Calculated properties

We ran HSE06 on YLiS₂ (I4̄2d) and found that its calculated smallest direct gap is 4.188 eV.
We ran rSCAN on Na₂RbH₃ (Immm) (+0.75% axial strain in the [001] direction) and found that its calculated smallest direct gap is 3.546 eV.
We ran ωB97X on Ga₂HgS₂Se₂ (C2) and found that its calculated smallest direct gap is 6.414 eV.
When TlCs₄I₄Cl (I4) (+1.6% axial strain in the [100] direction) is calculated with DD-RSH-CAM, the calculated smallest direct gap is 6.194 eV.
In the lab, unstrained CdSe (hexagonal, P63mc) shows a band gap of 1.8 eV. When wurtzite CdSe ((112̄0) biaxial strain, ε = +0.8%) is calculated with B3PW91, the calculated smallest direct gap is 1.592 eV.
When Cd₄SSe₃ (Pm) is calculated with GW (G₀W₀@HSE06), the calculated smallest direct gap is 1.758 eV.
When BiCu₂LaO₂Se₂ (P4mm) is calculated with r2SCAN+D3(BJ), the calculated smallest direct gap is 0.590 eV.
We ran B1WC on PbMgSSe (P6̄m2) and found that its calculated smallest direct gap is 1.634 eV.
We ran HSE06 on CdZn3SSe3 (P3m1) and found that its calculated smallest direct gap is 1.890 eV.
As measured, unstrained FeBiO3 (rhombohedrally distorted perovskite, R3c) has an ordered moment of 4.11 μB (single crystal, for Fe). When rhombohedral FeBiO₃ (R3c) ((0001) biaxial strain, ε = -2%) is calculated with HSE06, the calculated smallest direct gap is 3.650 eV, the largest spin moment on one atom is 4.049 μB, the energy relative to the unstrained cell is 10.28 meV/atom and the mean in-plane stress, positive in tension is -6.713 GPa.
As measured, unstrained AlCuTe2 (I-42d) has a band gap of 2.06 eV (approximate). When chalcopyrite AlCuTe₂ ((001) plane strained biaxially by -2.4%, remaining dimensions unchanged) is calculated with HSE06, the calculated smallest direct gap is 2.408 eV, the energy relative to the unstrained cell is 12.25 meV/atom and the mean in-plane stress, positive in tension is -3.121 GPa.
In the lab, Li2SrSiS4 (I-42m) shows a band gap of 3.94 eV (tetragonal). When Li2SrSiS4 (I-42m) is calculated with HSE06, the calculated smallest direct gap is 3.797 eV.
In the lab, AuAg3Se2 (I4132) shows a band gap of 0.9 eV (powder, diffuse reflectance). We ran r²SCAN on AuAg₃Se₂ (R32) and found that its calculated smallest direct gap is 0.689 eV.
We ran PBEsol on TiSiC2 (P3m1) (at 3 GPa) and found that its calculated smallest direct gap is 1.016 eV.
When Hg₂SiGeP₄ (I4̄) is calculated with SCAN0, the calculated smallest direct gap is 2.384 eV.
When InSc₃N₄ (Pmmn) is calculated with WC, the calculated smallest direct gap is 0.587 eV.
When α-V₂Zn₂O₇ (-0.5% axial strain in the [001] direction) is calculated with r²SCAN, the calculated smallest direct gap is 2.899 eV.
When CaRaBaSO₆ (F4̄3m) is calculated with HSE06, the calculated smallest direct gap is 4.849 eV.
We ran SG4 on GaSc₂N₃ (Immm) ((001) biaxial strain, ε = +2.4%) and found that its calculated smallest direct gap is 1.748 eV.
When AlBAs₂ (P4̄m2) is calculated with mBJ, the calculated smallest direct gap is 1.197 eV.
We ran HSE06 on SnMg₂GeAs₄ (I4̄) and found that its calculated smallest direct gap is 1.411 eV and its hole mass (harmonic mean over directions) is 0.216 m_e.
We ran PBEsol on TiMgSiO₅ (Cc) and found that its calculated smallest direct gap is 3.074 eV.
Experiment gives BiTaO4 (P-1) a band gap of 2.77 eV (powder, UV-visible diffuse reflectance). When BiTaO4 (Cmc21) is calculated with HSE06, the calculated smallest direct gap is 4.401 eV.
In the lab, ZnO (P63mc) shows a band gap of 3.4 eV (0 K). When ZnO (R3m) is calculated with TASK, the calculated smallest direct gap is 2.064 eV.
When unstrained Ga2O3 (β, C2/m) is measured, the smallest direct gap is 4.9 eV (ARPES). We ran HSE06 on β-Ga₂O₃ (-0.8% axial strain in the [100] direction) and found that its calculated smallest direct gap is 4.162 eV.
When Mg₃CdS₄ (R3m) (external pressure of 0.5 GPa) is calculated with HSE12, the calculated smallest direct gap is 3.665 eV.
When CaHgCl2 (R-3m) is calculated with PBEsol, the calculated smallest direct gap is 3.337 eV.
When Co₂SbAsS₂ (P2₁) (+3% axial strain in the [001] direction) is calculated with rev-vdW-DF2, the calculated smallest direct gap is 0.624 eV.
As measured, CaAl2S4 (Fddd) has a band gap of 4.83 eV (single crystal, 13 K, optical absorption). When CaAl2S4 (Cccm) is calculated with PBEsol, the calculated smallest direct gap is 3.606 eV.
When SnLiCsF₆ (P312) is calculated with DSH, the calculated smallest direct gap is 12.17 eV.
We ran EV93 on AlGaInAs₃ (Cm) and found that its calculated smallest direct gap is 1.090 eV.
When Ba4H4IBr3 (I4mm) is calculated with HSE06, the calculated smallest direct gap is 4.083 eV.